Computed values

* GaP (gallium monophosphide), (110)-oriented surface, film thickness 13.5 Å: GLLB-SC calculated minimum direct band gap 2.488 eV; vs experiment: bulk GaP (zincblende, F-43m): smallest direct gap 2.78 eV (300 K)
* ordered AlSe0.5S0.5 (R3m), point defect Se_S^×, relative to the pure elements, supercell of 28 atoms: PBE+D3(BJ) E_form 0.5 eV
* ordered Mo0.5W0.5O3 (P4mm), point defect W_Mo^×, supercell size: 32 atoms: HSE06@PBE calculated widest band gap in the vicinity of the Fermi level 1.885 eV, calculated HOMO-LUMO gap 1.885 eV
* BaBr12Cs8Pb (R-3): r2SCAN meta-GGA calculated band gap 4.4 eV
* ordered Sb2Se0.5Te2.5 (P2/m), point defect As_Se, site fraction 1/4: PBE+D3(BJ) (remark: doubtful) substitution energy E_sub 0.8 eV
* AlVO4 (aluminum orthovanadate) (I-4m2), (100)-oriented surface, film thickness 7.4 Å: DFT-LDA (remark: doubtful: it includes the strain energy of another functional's geometry) surface energy σ 0.6 J/m²
* zinc-blende ZnS (F-43m), (110) surface, 17.0 Å film: PBE0@PBE calculated band gap 4.3 eV; vs experiment: bulk ZnS (F-43m): band gap 3.7 eV (295 K, optical transmission)
* TiNbC2 (R-3m): DFT (PBEsol) (remark: doubtful: it includes the strain energy of another functional's geometry) ΔE_f -0.8 eV per atom
* TiSi (titanium monosilicide) (Fm-3m): rev-vdW-DF2 electronic DOS in a window of about ±0.2 eV centered on the Fermi energy 0.294 states/eV per atom, mean Fermi velocity ⟨v_F⟩ 3.484 10⁵ m/s
* N5Sc3Y2(010) surface (Immm), film thickness 4.7 Å: r2SCAN meta-GGA electron affinity (EA) 2.2 eV
* cassiterite (tin(IV) oxide), point defect V_Sn^×, 24-atom supercell at +3% equibiaxial strain parallel to (001), O-rich growth conditions: DFT (PBEsol) (remark: doubtful: it includes the strain energy of another functional's geometry) E_form 6.9 eV
* Mg5Zn (P2/m), point defect Ag_Zn, site fraction 1/4: DFT (PBEsol) substitution energy E_sub -0.3 eV
* PbMg2S3O12 (P63/m): DFT-LDA directionally averaged hole effective mass (harmonic mean) 2.401 m_e
* 3R-tungsten(IV) sulfide, ultrathin sheet, 1 monolayer: rev-vdW-DF2 electron affinity (EA) 4.0 eV
* ZnWO4 (C2/c), sheet, 2 layers: PBE+D3(BJ) cleavage energy 0.4 J/m²
* Co2Cu (P2/m): EAM (force field) (remark: without LO-TO splitting) highest-frequency Γ mode without LO–TO splitting 307 cm-1
* CoNiSi2(100) surface (Pmn2_1), film thickness 6.3 Å: vdW-DF-C09 (remark: doubtful: it includes the strain energy of another functional's geometry) surface energy σ 2.6 J/m²
* KO3Cl, (010) film, about 8 Å thick: DFT (PBEsol) electron affinity (EA) 1.6 eV
* Co (cobalt metal) (Fm-3m), (110)-oriented surface, film thickness 9.8 Å: DFT (PBEsol) vacuum work function 4.5 eV; vs experiment: Co (fcc, Fm-3m): work function 5 eV
* Ta3WN4 (P-6m2): DFT (PBEsol) electronic DOS in a window of about ±0.4 eV centered on the Fermi energy 0.274 states/eV per atom
* Co2RuTa (P4/mmm): DFT (PBE) cell parameter a 3.739 Å, lattice parameter c 3.715 Å
* β-triniobium octabromide, ultrathin sheet, 3 ML: PW91 calculated band gap 0.0 eV; vs experiment: bulk Nb3Br8 (layer-dimerized low-temperature phase, R-3m): optical gap 0.37 eV (single crystal, FTIR transmission spectroscopy)
* ordered In0.5Ga0.25Al0.25As (R3m): BLYP calculated HOMO-LUMO gap 0.000 eV
* Ta3NbS8 (P-3m1): r2SCAN+SOC electronic DOS in a window of about ±0.4 eV centered on the Fermi energy 0.467 states/eV per atom